DFT results

crystal  space group  case  functional  remark  result  experiment
NbN (niobium nitride)  Fm-3m, no. 225  -  DFT-PBEsol  -  average DOS within approximately ±0.2 eV of the Fermi level 0.439 states/eV per atom; average Fermi velocity 8.940 10⁵ m/s; G<sub>VRH</sub> 136.2 GPa; E<sub>VRH</sub> 358.7 GPa; stiffness matrix element C11 697.4 GPa; stiffness matrix element C12 141.4 GPa  shear modulus = 165 GPa (Voigt average of elastic constants measured by neutron scattering), Young's modulus = 360 GPa (cubic, 298 K), C11 = 608 GPa (295 K, neutron scattering), C12 = 134 GPa (295 K, neutron scattering)
NaCl-type tin monophosphide  -  -  DFT-PBEsol  -  average DOS within approximately ±0.2 eV of the Fermi level 0.330 states/eV per atom; average Fermi velocity 13.58 10⁵ m/s; G<sub>VRH</sub> 46.92 GPa; E<sub>VRH</sub> 118.7 GPa; stiffness matrix element C11 188.7 GPa; stiffness matrix element C12 31.57 GPa  -
PdInSn<sub>2</sub>  P-3m1, no. 164  -  revPBE  -  average DOS within approximately ±0.2 eV of the Fermi level 0.403 states/eV per atom; average Fermi velocity 7.397 10⁵ m/s  -
RuFeSi4  R-3m  -  DFT-PBEsol  -  average DOS within approximately ±0.2 eV of the Fermi level 0.548 states/eV per atom  -
NaFeH4  Cmmm  -  r²SCAN+rVV10  -  average DOS within approximately ±0.2 eV of the Fermi level 0.418 states/eV per atom; spin polarization P close to the Fermi level -87.19 %; highest spin moment of any atom 2.073 μB  -
NbWS<sub>3</sub>Se  P3m1, no. 156  +2% (0001) biaxial strain, out-of-plane dimension fixed  optB88-vdW  -  average DOS within approximately ±0.2 eV of the Fermi level 0.470 states/eV per atom  -
Hg<sub>5</sub>Sn  R32, no. 155  -  DFT-PBE  -  average DOS within approximately ±0.2 eV of the Fermi level 0.348 states/eV per atom  -
RuNi  Pm-3m, no. 221  -  RPBE  -  average DOS within approximately ±0.2 eV of the Fermi level 1.202 states/eV per atom; average Fermi velocity 4.028 10⁵ m/s  -
BaAl4  I4/mmm  at 8 GPa  DFT (r2SCAN)  -  average DOS within approximately ±0.2 eV of the Fermi level 0.225 states/eV per atom  -
Ge<sub>2</sub>V<sub>2</sub>Te<sub>5</sub>  P-3m1, no. 164  -0.5% isotropic strain within the (0001) plane  rVV10  -  average DOS within approximately ±0.2 eV of the Fermi level 0.846 states/eV per atom; spin polarization P close to the Fermi level 95.03 %; highest spin moment of any atom 2.022 μB; strain-induced change in total energy 0.420 meV/atom; avg. in-plane stress (+ = tension) -0.346 GPa  -
SnTiC<sub>2</sub>  R-3m, no. 166  -1.2% isotropic strain within the (0001) plane  PW91  -  average DOS within approximately ±0.2 eV of the Fermi level 0.212 states/eV per atom; average Fermi velocity 5.153 10⁵ m/s  -
CoZnO<sub>2</sub>  R-3m, no. 166  initially R-3m  DFT-PBE  -  average DOS within approximately ±0.2 eV of the Fermi level 0.643 states/eV per atom; average Fermi velocity 1.403 10⁵ m/s; spin polarization P close to the Fermi level -99.57 %; highest spin moment of any atom 2.534 μB  -
CaF2-type nickel disilicide  -  shear strain of +5.4% between the [001] and [110] directions  DFT (LDA)  -  average DOS within approximately ±0.2 eV of the Fermi level 0.305 states/eV per atom; average Fermi velocity 6.363 10⁵ m/s  -
Pt (platinum)  -  -  DFT-PBEsol  -  average DOS within approximately ±0.2 eV of the Fermi level 1.783 states/eV per atom; average Fermi velocity 4.315 10⁵ m/s; G<sub>VRH</sub> 70.84 GPa; E<sub>VRH</sub> 196.2 GPa; stiffness matrix element C11 352.1 GPa; stiffness matrix element C12 248.7 GPa  shear modulus = 61 GPa (polycrystal, 291 K, pure, cast), Young's modulus = 173 GPa (fcc, 293 K), C11 = 347 GPa (cubic, single crystal, 298 K), C12 = 254 GPa (extrapolated to 0 K)
Ca<sub>3</sub>Mg<sub>3</sub>Gd<sub>2</sub>  R-3m, no. 166  -  DFT-PBEsol  doubtful  average DOS within approximately ±0.2 eV of the Fermi level 1.571 states/eV per atom; spin polarization P close to the Fermi level -28.62 %  -
PdNiGeSi  Pmn2<sub>1</sub>, no. 31  -2% isotropic strain within the (001) plane  DFT-PBE  -  average DOS within approximately ±0.2 eV of the Fermi level 0.286 states/eV per atom  -
AlBAs<sub>2</sub>  C2/m, no. 12  -  DFT (LDA)  -  average DOS within approximately ±0.2 eV of the Fermi level 0.112 states/eV per atom  -
Sc6VTe2  P-62m  -  DFT (LDA)  -  average DOS within approximately ±0.2 eV of the Fermi level 0.755 states/eV per atom  -
Hf<sub>3</sub>Zr<sub>2</sub>B<sub>4</sub>N  R3m, no. 160  at the lattice parameters of Hf<sub>3</sub>Zr<sub>2</sub>C<sub>4</sub>N  vdW-DF  -  average DOS within approximately ±0.2 eV of the Fermi level 0.348 states/eV per atom  -
PbSiCSn  P3m1, no. 156  -  DFT (LDA)  doubtful: the average over energy may be far from the value at the Fermi level itself, and can even change the other way  average DOS within approximately ±0.2 eV of the Fermi level 0.299 states/eV per atom  -
ZnCu<sub>2</sub>WO<sub>4</sub>  P4/mmm, no. 123  -  rev-vdW-DF2  -  average DOS within approximately ±0.2 eV of the Fermi level 0.513 states/eV per atom  -
corundum-type manganese(III) oxide  -  -  DFT-PBE  not the ground state  average DOS within approximately ±0.2 eV of the Fermi level 0.552 states/eV per atom; spin polarization P close to the Fermi level 25.86 %; highest spin moment of any atom 3.050 μB  Mn2O3 (Pbca): ordered moment = 3.5 μB (for Mn, 2 K, neutron powder diffraction)
Ta<sub>3</sub>NbSe<sub>8</sub>  -  2D slab  DFT (r2SCAN)  -  average DOS within approximately ±0.2 eV of the Fermi level 0.404 states/eV per atom  -
moncheite (platinum ditelluride)  -  -  optB88-vdW  -  average DOS within approximately ±0.2 eV of the Fermi level 0.379 states/eV per atom; G<sub>VRH</sub> 27.39 GPa; E<sub>VRH</sub> 69.02 GPa; stiffness matrix element C11 139.5 GPa; stiffness matrix element C12 44.19 GPa; stiffness matrix element C13 29.14 GPa  -